| Formula | Space group | Case | measured | Functional | Remark | Result |
|---|---|---|---|---|---|---|
| ilmenite-type ZnGeO₃ | - | - | a = 4.957, c = 13.86 Å (ilmenite type, high-pressure phase) | DFT-PBEsol | - | cell parameter a 4.989 Å; unit cell dimension c 13.83 Å |
| GeTe | - | substitutional antimony impurity at the germanium site in a sheet, 12.5% Sb doping | - | DFT-PBE | - | work function φ 3.59 eV |
| hexagonal LaCl3 | P63/m | - | band gap 7.0 eV | DFT-HSE06 | - | calculated minimum vertical band gap 5.759 eV |
| Mg₄S₂SeTe | Cmmm | neutral missing sulfur atom, calculated in a cell of 32 atoms | - | DFT-r2SCAN | - | calculated largest gap near EF 0.958 eV; calculated HOMO-LUMO energy gap ΔEHL 0.290 eV |
| (111) cubic Mg₂Ge surface | - | 18.4 Å thin film | - | PW91 | - | CBM depth below vacuum 2.87 eV |
| Sn₂SiGeO₈ | Immm | - | - | DFT-PBE | - | compression modulus 190 GPa |
| TiVGe4 | F222 | (110) surface, 8.6 Å film | - | DFT-PBE | - | near-Fermi-level density of states (DOS, window half-width ≈ 0.2 eV) 0.611 states/eV per atom; spin polarisation in the vicinity of the Fermi level 9.63 %; largest local spin magnetic moment μ_spin 1.427 μ_B |
| NiCu4 | R-3m | (10-11) surface, 8.6 Å film | - | EAM (force field) | - | surface formation energy 2.35 J m-2 |
| SiO2 | Pna21 | - | SiO2 (P3221): volume 13.03 Å³/atom (diffraction) | Vashishta (force field) | - | volume per atom 14.1 Å^3/atom |
| (11-20) HfMoN₂ surface | P-6m2 | 8.8 Å thin film | - | DFT-PBEsol | - | near-Fermi-level density of states (DOS, window half-width ≈ 0.2 eV) 0.452 states/eV per atom |
| LiO₄I | I4₁/a | two-dimensional structure, 3L | - | PBEsol+D3 | - | CBM depth below vacuum 6.77 eV |
| WC-type NbN | P-6m2 | (11-20) surface, 4.4 Å film | - | DFT-r2SCAN | - | near-Fermi-level density of states (DOS, window half-width ≈ 0.2 eV) 0.754 states/eV per atom |
| HfGeSi₄N₈ | Pm | - | - | DFT-PBE | doubtful: it includes the strain energy of another functional's geometry | ΔH_mix relative to GeSi₂N₄ (Pm) and HfSi₂N₄ (Pm) 16.02 meV atom⁻¹ |
| HfTi₃N₄ | Pmmm | substitutional phosphorus impurity at the nitrogen site (site 2 of 3), 25% P doping | - | DFT-PBEsol | - | near-Fermi-level density of states (DOS, window half-width ≈ 0.4 eV) 0.465 states/eV per atom |
| CdNiS2 | P3m1 | - | - | DFT-PBE | - | compression modulus 60 GPa |
| cubic antiperovskite Li₃OCl | - | substitutional tellurium impurity at the chlorine site, 1/8 substitution | - | DFT-PBEsol | - | cell parameter a 3.880 Å; ⟨dNN⟩ (dopant site, 12-fold coordination) 2.784 Å; change in cell volume per atom 3.089 % |
| wurtzite MgO | P63mc | Ga substituting for Mg, 1 in 18 | - | PET-MAD-S 1.6 (machine-learned potential) | - | ΔE_sub 2.77 eV |
| PdNb₂S₆ | - | two-dimensional structure | - | DFT-PBE | - | near-Fermi-level density of states (DOS, window half-width ≈ 0.4 eV) 0.168 states/eV per atom |
| Ga3Al2P4As | Cm | neutral Ga-on-P antisite (site 3 of 4), 30-atom cell, from the pure elements | - | DFT-PBE | doubtful: it includes the strain energy of another functional's geometry | formation energy 3.57 eV |
| (110) B2 NiAl surface | - | 6.1 Å thin film | - | DFT-PBE | - | near-Fermi-level density of states (DOS, window half-width ≈ 0.2 eV) 0.555 states/eV per atom |
| (110) MoFePt₂ surface | P4/mmm | 3.8 Å thin film | - | DFT-PBE | - | net spin moment 0.89 μ_B/atom |
| (001) LiFeO₂ surface | I4₁/amd | 6.1 Å thin film | - | DFT-PBEsol | - | surface formation energy 0.72 J m-2 |
| (001) pyrite-type PtP₂ surface | - | 11.4 Å thin film | - | DFT-PBEsol | - | average nearest-neighbor distance 2.239 Å; distance between the top and bottom atomic planes of the slab 9.662 Å; minimum nearest-neighbour distance 2.179 Å |
| Ga₂Al₂SiO₈ | C2/m | - | - | DFT-PBEsol | - | calculated largest gap near EF 3.349 eV; calculated HOMO-LUMO energy gap ΔEHL 3.349 eV |